According to DFT (PBE), a Si(Al) center (site 1 of 2) in rhombohedral Ga2AlN3 (R3, no. 146) (1 out of 4) has a theoretical widest gap near the Fermi level of 2.192 eV and a theoretical gap between filled and empty levels of 0.000 eV. In experiments on Ga2AlN3 (alloy, P63mc), the band gap is 4.09 eV (film, photoluminescence peak).
At the HSE06@PBE level, a V(Te) (q = 0) center in hexagonal ordered GaTe0.5Se0.5 (P-6m2, no. 187) (cell size N_atoms = 32) shows a theoretical widest gap near the Fermi level of 0.587 eV and a theoretical gap between filled and empty levels of 0.587 eV. In experiments on GaTe0.5Se0.5 (alloy, monoclinic, C2/m), the band gap is 1.8 eV (nanostructure, photoluminescence).